DFT results

formula  space group  system  theory  remark  result  experiment
La3Al2Sn2  Immm  (100) surface, 11.0 Å thin film  WC  -  density of states within about 0.2 eV of the Fermi level 0.993 states/eV per atom  -
Rh4Co  C2/m  (100) surface, 11.4 Å film  EV93  -  net moment 0.52 μB per atom  -
MgLa2  P4/mmm  (110) surface, 5.3 Å thin film  PET-OMat-S (machine-learned potential)  -  surface energy 0.63 J/m²  -
Ga2SeS  R3m  two-dimensional structure, layer count 3  DFT (LDA)  -  hole mass (harmonic mean over directions) 3.091 m_e  -
TiPtAu  I4mm  (110) surface, 7.1 Å thin film  DFT (r2SCAN)  -  surface energy 1.53 J/m²  -
Ca5In2  C2/c  neutral In vacancy, 28-atom cell  DFT-PBEsol  -  density of states within about 0.4 eV of the Fermi level 0.690 states/eV per atom  -
HgGa4As4S  Cm  neutral Ga vacancy (site 3 of 4), 30-atom cell, from the pure elements  PBEsol+D3(BJ)  doubtful: it includes the strain energy of another functional's geometry  defect formation energy 3.39 eV  -
Sr2Ag3InBi4  C222  -  hybrid DFT (HSE06)  -  density of states within about 0.4 eV of the Fermi level 0.228 states/eV per atom  -
Hf3ZrTiSe10  -  Cl substituting for Se (site 2 of 10) in a sheet, 1 in 20  r2SCAN+D3(BJ)-ATM  -  substitution energy -0.76 eV  -
CuZn3Ga  Cmcm  -  DFT-PBEsol  -  energy of formation -0.03 eV per atom  -
WMo3S3Te5  Pm  neutral S-on-Te antisite (site 2 of 5), 24-atom supercell, referenced to the pure elements  rev-vdW-DF2  doubtful: it includes the strain energy of another functional's geometry  defect formation energy -1.22 eV  -
L10 CoPt  P4/mmm  -  HISS  -  density of states within about 0.4 eV of the Fermi level 0.355 states/eV per atom; spin polarisation near the Fermi level -44.20 %; largest spin moment on one atom 2.425 μB  ordered moment = 1.7 μB (for Co, on a powder)